Computed values

crystal; symmetry; case; theory; volume [Å³ per atom]; expt.
SnSi2CGe2; P3m1; (0001) in-plane biaxial strain of +1%; LDA; 19.0; -
AuInTeSe; R3m; -; PET-OMAD-S (machine-learned potential); 23.7; -
zinc-blende HgSe; F-43m; (111) in-plane biaxial strain of -2.4%; PET-MAD-S 1.6 (machine-learned potential); 29.1; unstrained HgSe (F-43m): volume = 28.15 Å³/atom (diffraction)
zinc-blende AlP; F-43m; (001) in-plane biaxial strain of +2%; PBE; 21.6; -
Si5Ge11; P3m1; -; PET-OMat-S (machine-learned potential); 22.6; -
HfZrTi2O8; C222; uniaxial strain ε = +1.2% along [001]; PBEsol; 12.7; -
Nb2RuAg; P4/mmm; -; r2SCAN; 16.7; -
SnSi3Ge4; Cm; -0.8% biaxial strain in the (001) plane; LDA; 21.8; -
Pb2HfTiO6; Fm-3m; +2.4% uniaxial strain along [110]; r2SCAN; 13.2; -
Ba3Ti2SnO9; Pmm2; -; SevenNet-0 (machine-learned potential); 13.9; -
HfTiVN3; P3m1; -1.6% biaxial strain in the (10-10) plane; PET-OMat-S (machine-learned potential); 9.9; -
In2Sb2Se3Te3; Imm2; uniaxial strain ε = -3% along [001]; PET-MAD-S 1.6 (machine-learned potential); 28.2; -
TaMo2CN2; Amm2; -; r2SCAN; 10.4; -
TaCr5N6; P-6m2; (0001) in-plane biaxial strain of +1.5%; PBE; 8.8; -
Pd; -; -; EAM (force field); 14.7; volume = 14.71 Å³/atom (diffraction)
HfSSe; P3m1; +4.5% uniaxial strain along [0001]; LDA; 22.9; -